{"formula": "MgHg4O5", "sg": "R3m", "xc": "SevenNet-l3i5+D3(BJ) (machine-learned potential)", "remark": "without LO-TO splitting", "highest Γ-point phonon frequency [cm⁻¹]": 536}
{"formula": "HfTi2MoN4", "sg": "P3m1", "xc": "PBEsol", "volume per atom [Å³/atom]": 9.9}
{"formula": "Ga4SbAs2P", "sg": "P-42m", "xc": "PBE+D3", "remark": "doubtful", "polycrystalline shear modulus in the Voigt-Reuss-Hill approximation [GPa]": 38.06, "modulus of elasticity (Hill average) [GPa]": 94.45, "C11 [GPa]": 96.76, "C12 [GPa]": 40.86, "C13 [GPa]": 43.35, "C33 [GPa]": 97.96}
{"formula": "SnSi2O6", "sg": "C2", "case": "(001) biaxial strain, ε = -0.8%", "xc": "HSE06@PBE", "calculated direct band gap [eV]": 5.286}
{"formula": "KZnP", "sg": "P63/mmc", "xc": "r2SCAN", "volume per atom [Å³/atom]": 24.0, "experimental value": "volume 24.48 Å³/atom (diffraction)"}
{"formula": "WFe2Al", "sg": "Fm-3m", "xc": "WC", "remark": "not the ground state", "electronic density of states near the Fermi level (within about 0.2 eV) [states/eV per atom]": 0.804, "average vF [10⁵ m/s]": 1.849, "spin polarization around the Fermi energy [%]": 88.87, "largest single-site spin moment (m_max) [Bohr magnetons]": 0.525}
{"formula": "LaFeGe3", "sg": "I4mm", "xc": "PBEsol", "lattice constant a [Å]": 4.303, "cell length c [Å]": 9.876, "density ρ [g/cc]": 7.496, "avg. NN distance rNN [Å]": 2.453, "experimental value": "a = 4.366, c = 9.973 Å (295 K, diffraction)"}
{"formula": "MgMnBi", "sg": "F-43m", "xc": "optB86b-vdW", "magnetization M [μB per atom]": 1.24}
{"formula": "PbSi6C7", "sg": "R3m", "xc": "MACE-MPA-0 (machine-learned potential)", "remark": "without LO-TO splitting", "highest Γ-point phonon frequency [cm⁻¹]": 846}
{"formula": "Li2NbBiO6", "sg": "R-3", "xc": "PBE", "E_form [eV per atom]": -1.89}
{"formula": "Ga4TeSe3", "sg": "P3m1", "case": "at 1 GPa", "xc": "PBEsol+D3(BJ)", "effective mass of electrons [m₀]": 0.07}
{"formula": "KLaTi2O6", "sg": "I-42m", "case": "(001) biaxial strain, ε = +0.8%", "xc": "PET-OMat-S (machine-learned potential)", "volume per atom [Å³/atom]": 12.3}
{"formula": "NaAg3I4", "sg": "P-43m", "case": "(001) biaxial strain, ε = +0.75%", "xc": "PBEsol", "effective mass of electrons [m₀]": 0.21}
{"formula": "YNi3", "sg": "Pm-3m", "xc": "r2SCAN+rVV10", "calculated E_gap [eV]": 0.00}
{"formula": "ZrSnSe4", "sg": "I-4", "case": "+1.5% biaxial strain in the (110) plane", "xc": "SevenNet-0 (machine-learned potential)", "strain-induced change in total energy [meV per atom]": 0.665, "direction-averaged in-plane stress σip (positive for tension) [GPa]": 0.216}
{"formula": "hexagonal diamond Si", "sg": "P63/mmc", "xc": "PBEsol", "calculated E_gap [eV]": 0.29, "experimental value": "band gap 1.2 eV (4-layer polytype, optical transmission)"}